Within r2SCAN+rVV10 with HSE06 band edges, a Ga monovacancy in Ga₄GeSb₂Te (#121) is found to have a (-3/-2) defect level above the top of the valence band of 0.61 eV and a (-3/-2) defect level below the bottom of the conduction band of 0.30 eV. Within HSE06, Na₂MnN₄H₈ (10-1) (#14) (H termination above H (out of NaNH), NH₂ (out of NaN₃H₃), H, NaN₂H (out of NaN₃H₃), NaN (out of NaNH) and Mn, from the bulk band edges) is found to have a valence band maximum below the vacuum level of 4.48 eV. Within r2SCAN, CrAs (#194) is found to have a net spin moment of 0.00 Bohr magnetons per atom. As measured, CrAs (zincblende, F-43m) has a saturation moment per atom of 1.5 μB (film, 300 K, epitaxial on GaAs(001), field in plane, SQUID magnetometry). AlYO₃ perovskite was studied in r2SCAN, where its formation enthalpy equals -3.64 eV/atom. Experimentally, it has a formation enthalpy of -1813.4 kJ/mol (perovskite, 298 K). alpha-Ga₂O₃ was studied in r2SCAN, where its atomic volume equals 9.6 Å³/atom. Experiment gives Ga2O3 (C2/m) a volume of 10.44 Å³/atom (273 K, diffraction). Ru₃YSi₂ (0001) (#191) (a half-occupied layer of YSi₂ termination above 3 Ru) was studied in r2SCAN, where its outward displacement of the outermost Y atoms relative to the slab centre equals -0.32 Å and its outward displacement of the outermost Si atoms relative to the slab centre equals -0.08 Å. Within HSE06, a defect pair of substitutional Hf on the In site and substitutional W on the In site in bixbyite In₂O₃ (#206) is found to have a binding energy of the complex for E_F at the CBM (positive means attraction) of -0.51 eV and a binding energy of the complex for neutral defects (positive means attraction) of -0.51 eV. Within RPA+ on HSE06's orbitals, interstitial Be diffusion in diamond-cubic C (+2 charge state) is found to have an energy barrier for migration in three dimensions of 1.40 eV. Within r2SCAN+U, VZrO₄ (001) (#13) (O termination above O and ZrV) is found to have an atom-projected moment m of the V atoms closest to the surface of 0.72 μ_B. Within r2SCAN+rVV10, AlPSe₃S (001) (#1) (a half-occupied layer of P termination above 2 Se, from the bulk band edges) is found to have a valence band maximum below the vacuum level of 6.22 eV. Within HSE06, a C antisite on the Al site in Al₃ScC₃ (#194) (Wyckoff 2c, x = 1/3, y = 2/3, z = 0.25) (remark: further charges may be stable) is found to have a (0/+1) defect level above the top of the valence band of 0.74 eV and a donor ionization energy (0/+1) of 0.00 eV. The (11-2) surface of BiCuO2 (P21/m) (ending in BiO over CuO) was studied in r2SCAN+rVV10, where its outward displacement of the outermost Bi atoms relative to the slab centre equals -0.18 Å and its outward displacement of the outermost O atoms relative to the slab centre equals -0.10 Å. Within r2SCAN, TaLi₃O₄ (#13) is found to have an E_coh with spin-orbit coupling of 5.66 eV/atom. Within r2SCAN+rVV10 with HSE06 band edges, a native O interstitial in TeOF₂ (#4) (remark: further charges may be stable) is found to have a (-2/0) defect level above the top of the valence band of 2.36 eV and a (-2/0) defect level below the bottom of the conduction band of 3.33 eV. Within r2SCAN with HSE06 band edges, Mg on Al's site in Al6C3N2 (R-3m) (site 6c at 0 0 0.31, in the growth that favours it most) (remark: further charges may be stable; Its formation energy is below zero at every Fermi level, so either the crystal takes up this defect in bulk, or a competing phase that would limit it isn't listed) is found to have a formation energy E_f of the defect with charge -1 for a Fermi level at the top of the valence band of -0.28 eV. Within r2SCAN, Cu in dilute solid solution in Ru₄LaSb₁₂ (#204) (remark: it replaces Ru; with a chemical potential of -0.98 eV for the replaced atom) is found to have an impurity solution energy relative to its pure element of -0.43 eV. Within r2SCAN with HSE06 band edges, a Ba monovacancy in SrBa₅O₆ (#12) (Wyckoff position 4g (0, 0.34, 0), chemical potential limit giving the lowest defect formation energy) (remark: further charges may be stable) is found to have a formation energy for E_F in the middle of the band gap of 0.19 eV. Within DD-RSH-CAM, substitutional Cu on the Ti site in tetragonal TiBaO₃ (remark: further charges may be stable; By its imaginary polar vibration the perfect crystal would distort at 0 K, and these numbers are for the undistorted form) is found to have a zero-phonon line (ZPL) for electron capture at q = -1 of 3.27 eV, a Franck-Condon shift d_FC for capture of an electron by a center of charge -1 of 1.24 eV, an average vibrational quantum for electron capture by a centre of charge -1 of 55 meV, a Huang–Rhys factor S (lower bound, electron capture, q = -1) of 22.6, a classical activation energy for non-radiative electron capture by a centre of charge -1 of 0.84 eV and an E_em (radiative e⁻ capture, initial charge -1) of 2.04 eV. A Ti interstitial in zinc-blende CdS (#216) was studied in HSE06, where its ZPL position for hole capture by a center of charge +2 equals 1.19 eV, its relaxation energy for hole capture in charge state +2 equals 0.66 eV, its ⟨ħω⟩ (h⁺ capture, initial q = +2) equals 35 meV, its S (Huang–Rhys, lower bound) for h⁺ capture at q = +2 equals 19.0, its classical activation barrier to radiationless hole capture at a centre of charge +2 equals 0.10 eV and its PL peak position for radiative hole capture by the +2 charge state equals 0.53 eV. Within r2SCAN+rVV10, Ta2Te2Se (C2/m) is found to have a formation enthalpy of -0.57 eV/atom. The (114) surface of CuIn3P2S2 (P-4m2) (ending in CuIn3P2S2 over CuIn3P2S2, from the bulk band edges) was studied in r2SCAN, where its electron affinity (EA) equals 4.60 eV. Substitutional F on the O site in monoclinic ScSr₂SbO₆ (4e site (0.2, 0.01, 0.26)) was studied in r2SCAN with HSE06 band edges, where its PL FWHM (300 K, hole capture, initial charge -1) equals 0.77 eV. ZnYGe (10-10) (#194) (a half-occupied layer of Y termination above ZnGe) was studied in r2SCAN, where its γ_surf equals 1.57 J m-2. Within r2SCAN+rVV10, a neutral Sb vacancy in chalcostibite CuSbS2 (Pnma) (Sb-rich) is found to have a formation energy without structural relaxation of 2.32 eV.